Computed values

DFT-PBEsol run on violarite (Ni2FeS4), +0.75% biaxial strain in the (111) plane finished: average DOS within approximately ±0.4 eV of the Fermi level = 0.552 states/eV per atom, strain energy per atom = 0.940 meV/atom, average in-plane stress (tensile positive) = 1.449 GPa
DFT-PBE run on CdZnO2 (P-4m2) finished: formation energy = -1.3 eV atom⁻¹
MS2 run on fluorite-type PtAl2 (Fm-3m) finished: formation energy = -0.8 eV atom⁻¹ [measured: formation enthalpy -252 kJ/mol (quoted from the de Boer and Pretorius compilations)]
DFT-PBEsol run on trigonal NbTiCrN3 (P3m1, no. 156), -1% biaxial strain in the (11-20) plane finished: mean atomic volume = 9 A^3/atom
DFT-PBE run on trigonal InTe2 (P-3m1, no. 164), -1% biaxial strain in the (001) plane finished: average DOS within approximately ±0.2 eV of the Fermi level = 0.585 states/eV per atom, strain energy per atom = 1.331 meV/atom, average in-plane stress (tensile positive) = -0.627 GPa
GFN1-xTB (tight binding) run on fcc Ir (Fm-3m) finished: polycrystalline longitudinal sound velocity = 4.122 km s⁻¹, transverse wave speed c_T in a polycrystalline solid = 2.278 km s⁻¹, Debye temperature (elastic) = 304.6 K [measured: longitudinal speed of sound 5.444 km/s (298 K, quasi-isotropic), transverse speed of sound 3050 m/s (fcc), Debye temperature 425 K (A1)]
DFT-r2SCAN run on Ba2BiNbO6 (Fm-3m) (remark: doubtful: it includes the strain energy of another functional's geometry) finished: formation energy = -2.7 eV atom⁻¹
DFT-r2SCAN run on tetragonal Al2IrRh (P4/mmm, no. 123), on the lattice of RhCoAl2 finished: average nearest-neighbour interatomic distance = 2.513 Å, ⟨d⟩ from the Ir site to its 8 NNs = 2.532 Å
GW (G0W0 from PBE) run on cubic perovskite lead metastannate finished: calculated smallest direct gap = 4.034 eV [measured: PbSnO3 (Fd-3m): band gap 2.8 eV (powder, UV-vis diffuse reflectance)]
DFT-PBE run on CoGe (Pm-3m) finished: calculated density = 8.701 g/cm³, average nearest-neighbour interatomic distance = 2.536 Å, cell parameter a = 2.928 Å, ⟨d⟩ from the Co site to its 8 NNs = 2.536 Å [measured: CoGe (Ni3Sn4 type, C2/m): density 8.24 g/cm³ (pycnometric)]
DFT (LDA) run on tetragonal Hf2InAuO6 (P4/mmm, no. 123) (remark: doubtful) finished: average DOS within approximately ±0.2 eV of the Fermi level = 0.272 states/eV per atom
RPBE run on trigonal Ta2W (P-3m1, no. 164) finished: average DOS within approximately ±0.2 eV of the Fermi level = 0.995 states/eV per atom, average band velocity magnitude at E_F = 4.645 10⁵ m/s
WC run on tetragonal MoWSi4 (I4_1/amd, no. 141) finished: average DOS within approximately ±0.4 eV of the Fermi level = 0.122 states/eV per atom
PET-OMAD-S (machine-learned potential) run on rhombohedral copper aluminum telluride (R-3m, no. 166) finished: formation energy = -0.1 eV atom⁻¹
DFT-r2SCAN run on tetragonal Ag2K2SeTe (P4mm, no. 99) (remark: without LO-TO splitting) finished: highest Γ-point phonon frequency = 141 cm^-1
GFN1-xTB (tight binding) run on copper finished: bulk modulus B_0 = 72 GPa [measured: bulk modulus 138 GPa (293 K)]
DFT-PBE run on tetragonal Ti2ZrPb3O9 (P4mm, no. 99), -0.75% biaxial strain in the (001) plane finished: lattice strain perpendicular to the (001) planes = 2.094 %
rigid-ion Morse (force field) run on monoclinic SnGe2SiO8 (C2/m, no. 12) finished: lowest optical phonon frequency at Γ (imaginary shown as negative) = 143.9 cm^-1
PET-OMat-S (machine-learned potential) run on orthorhombic Ga3PAs2 (Imm2, no. 44), on the lattice of In3PAs2 finished: lowest optical phonon frequency at Γ (imaginary shown as negative) = 79.77 cm^-1
DFT (LDA) run on cubic SZO (Pm-3m, no. 221), on the lattice of SrTiO3 finished: average nearest-neighbour interatomic distance = 2.091 Å, ⟨d⟩ from the Zr site to its 6 NNs = 1.931 Å
DFT-PBE run on hexagonal tungsten mononitride (P6_3mc, no. 186) finished: average DOS within approximately ±0.2 eV of the Fermi level = 0.687 states/eV per atom
PET-OMat-S (machine-learned potential) run on NaBa3N (P63/mmc) finished: mean atomic volume = 44 A^3/atom
HSE06@PBE run on w-boron nitride (P6_3mc, no. 186), +0.75% biaxial strain in the (0001) plane finished: calculated E_g = 6.7 eV [measured: unstrained BN (hexagonal, P63/mmc): band gap 5.96 eV (indirect)]
DFT-PBEsol run on NiO (Fm-3m) (remark: not the ground state) finished: mean atomic volume = 9 A^3/atom [measured: volume 9.11 Å³/atom (diffraction)]
DFT-PBE run on orthorhombic GeAs2STe3 (Imm2, no. 44), on the lattice of GeSb2STe3 finished: average nearest-neighbour interatomic distance = 2.555 Å, average first-shell bond length around the As site = 2.935 Å
DFT-PBE run on SrPdZnGe2 (I-4m2), +3% uniaxial strain along [100] finished: c = 10.61 Å, calculated density = 6.485 g/cm³, average nearest-neighbour interatomic distance = 2.730 Å, minimum first-shell distance around Zn = 2.565 Å, maximum first-shell bond length around zinc = 2.622 Å, strain averaged over the two transverse directions = -0.664 %
DFT-PBEsol run on scheelite strontium tungstate (I4_1/a, no. 88), at 5 GPa (remark: doubtful) finished: effective mass of electrons = 3.26 m_e
optB88-vdW run on trigonal Pb2SiGe3 (P3m1, no. 156) (remark: doubtful: it includes the strain energy of another functional's geometry) finished: formation energy = 0.3 eV atom⁻¹
SevenNet-0+D3(BJ) (machine-learned potential) run on ScInGa2O6 (R3), -1.5% biaxial strain in the (0001) plane finished: strain energy per atom = 5.314 meV/atom, average in-plane stress (tensile positive) = -5.178 GPa
DFT-r2SCAN run on zinc telluride finished: mean atomic volume = 29 A^3/atom [measured: volume 28.22 Å³/atom (diffraction)]
DFT-PBE run on NbW (Cmmm), at 6 GPa finished: lowest optical phonon frequency at Γ (imaginary shown as negative) = 166.1 cm^-1
optB88-vdW run on monoclinic palladium diarsenide (C2/c, no. 15) finished: effective mass of electrons = 0.20 m_e